{"compound": "GaBi3Se6", "space_group": "P2_1/m", "method": "r2SCAN+rVV10", "calculated lowest direct bandgap [eV]": 1.37}
{"compound": "VO", "space_group": "R-3m", "lab value": "VO (rock-salt, Fm-3m): density 5.758 g/cm³ (287 K)", "method": "HSE06 hybrid DFT", "calculated lowest direct bandgap [eV]": 3.11, "crystal density [g/cc]": 5.60, "energy above the convex hull of competing phases [meV atom⁻¹]": 29}
{"compound": "ZnSc2S4", "space_group": "Imma", "lab value": "ZnSc2S4 (spinel, Fd-3m): optical gap 2.1 eV (optical absorption)", "method": "HSE06 hybrid DFT", "calculated lowest direct bandgap [eV]": 2.09}
{"compound": "C12H8N4S2", "space_group": "P21/c", "method": "HSE06+D3", "calculated lowest direct bandgap [eV]": 1.19, "crystal density [g/cc]": 1.57, "energy above the convex hull of competing phases [meV atom⁻¹]": 338}
{"compound": "SnSc2SiSe6", "space_group": "P-1", "method": "r2SCAN+rVV10", "calculated lowest direct bandgap [eV]": 0.90}
{"compound": "TiGeF8", "space_group": "R-3", "method": "HSE06 hybrid DFT", "calculated lowest direct bandgap [eV]": 6.14}
{"compound": "BaMnCuAsTe", "space_group": "P4/nmm", "method": "HSE06 hybrid DFT", "calculated lowest direct bandgap [eV]": 1.06, "calculated E_gap with SO coupling [eV]": 0.90}
{"compound": "Ga2Be4Ge3SiN10", "space_group": "C2", "method": "r2SCANh", "calculated lowest direct bandgap [eV]": 4.52, "crystal density [g/cc]": 4.97, "energy above the convex hull of competing phases [meV atom⁻¹]": 30}
{"compound": "Sr2LaCu3O6", "space_group": "Pmma", "method": "HSE06 hybrid DFT", "calculated lowest direct bandgap [eV]": 2.71, "crystal density [g/cc]": 5.72, "energy above the convex hull of competing phases [meV atom⁻¹]": 56}
{"compound": "GaZn2MgN3", "space_group": "Cm", "method": "HSE06 hybrid DFT", "calculated lowest direct bandgap [eV]": 1.87}
{"compound": "ScZn2LiS4", "space_group": "P-3m1", "method": "HSE06 hybrid DFT", "calculated lowest direct bandgap [eV]": 3.50}
{"compound": "FeBiO3", "space_group": "P6_3cm", "method": "HSE06 hybrid DFT", "calculated lowest direct bandgap [eV]": 2.41}
{"compound": "TlCuF3", "space_group": "I4/mcm", "method": "HSE06 hybrid DFT", "calculated lowest direct bandgap [eV]": 3.75}
{"compound": "BeBaO2", "space_group": "Cmce", "method": "HSE06 hybrid DFT", "calculated lowest direct bandgap [eV]": 5.66}
{"compound": "BeTe2O3F4", "space_group": "Pmn2_1", "method": "HSE06+D3", "calculated lowest direct bandgap [eV]": 5.69, "crystal density [g/cc]": 4.63, "energy above the convex hull of competing phases [meV atom⁻¹]": 24}
{"compound": "AgPdNbO4", "space_group": "C2", "method": "r2SCAN meta-GGA", "calculated lowest direct bandgap [eV]": 1.49}
{"compound": "HfNi2BaO6", "space_group": "Immm", "method": "r2SCAN+U", "calculated lowest direct bandgap [eV]": 0.98}
{"compound": "B5C38N5", "space_group": "Cm", "method": "HSE06 hybrid DFT", "calculated lowest direct bandgap [eV]": 0.33}
{"compound": "CrGeMoO6", "space_group": "P-42_1m", "method": "r2SCAN+U", "calculated lowest direct bandgap [eV]": 1.37}
{"compound": "triclinic WO3", "space_group": "P-1", "lab value": "band gap 2.75 eV (triclinic delta), band gap 2.6 eV (δ (triclinic), before transition to ε phase near -40 C)", "method": "HSE06 hybrid DFT", "calculated lowest direct bandgap [eV]": 2.99, "calculated E_gap with SO coupling [eV]": 2.96}
{"compound": "double perovskite InNaCs2Cl6", "lab value": "optical gap 4.9 eV (powder, UV-vis absorption)", "method": "HSEsol", "calculated lowest direct bandgap [eV]": 4.58, "crystal density [g/cc]": 3.55, "energy above the convex hull of competing phases [meV atom⁻¹]": -13}
{"compound": "AlF3", "space_group": "P42/mnm", "lab value": "AlF3 (R-3c): band gap 11.0 eV (approximate value)", "method": "HSE06 hybrid DFT", "calculated lowest direct bandgap [eV]": 10.31}
{"compound": "ZrSrNSF", "space_group": "Pmmn", "method": "HSE06 hybrid DFT", "calculated lowest direct bandgap [eV]": 2.78, "calculated E_gap with SO coupling [eV]": 2.78}
{"compound": "ZrAs2O5", "space_group": "C2/c", "method": "r2SCAN+rVV10", "calculated lowest direct bandgap [eV]": 3.27}